Calculated properties

Calculations on MnCoNbSi2 (space group I-4m2) with MACE-MPA-0 (machine-learned potential) (remark: not the ground state) yield a C$_{44}$ of 95.11 GPa, a Hill-averaged Poisson ratio of 0.300, a v$_{L}$ (polycrystal) of 6.715 km s⁻¹, a transverse sound velocity v$_{t}$ of the polycrystalline aggregate of 3.590 km s⁻¹ and a Debye temperature from elastic constants of 508.0 K.
Calculations on WSSe (space group Pm) (+2.25% strain along [001], no Poisson relaxation) with HSE06@PBE yield a calculated bandgap of 1.51 eV. When WSSe (P3m1) is measured, the optical gap is 1.9 eV (film, 1 layer, 0 K, photoluminescence).
With r²SCAN, we obtain for Ti6C5Se (space group C2/m) an average DOS within approximately ±0.4 eV of the Fermi level of 0.300 states/eV per atom.
With rVV10, we obtain for carbon disulfide (CS$_{2}$) (space group P-3m1) a formation energy from the elements of 1.34 eV/atom.
With DD-RSH-CAM, we obtain for C10H14O4Pt (space group P-1) a calculated lowest direct band-gap energy E$_{dir}$ of 5.542 eV.
With r²SCAN, we obtain for Pt$_{8}$Cu (space group I4/mmm) an average DOS within approximately ±0.2 eV of the Fermi level of 1.137 states/eV per atom, an isotropic shear modulus μ (Hill approximation) of 79.28 GPa, an E$_{VRH}$ of 216.0 GPa, a C$_{11}$ of 375.5 GPa, a C$_{12}$ of 184.7 GPa and a C$_{13}$ of 223.6 GPa.
Calculations on Al$_{3}$B$_{2}$As$_{5}$ (space group Imm2) (lattice parameters set to Ga$_{3}$B$_{2}$As$_{5}$ values) with rSCAN yield a calculated bandgap of 0.96 eV.
With HSE06, we obtain for YTlB$_{2}$O$_{6}$ (space group R-3) a formation energy from the elements of -2.46 eV/atom.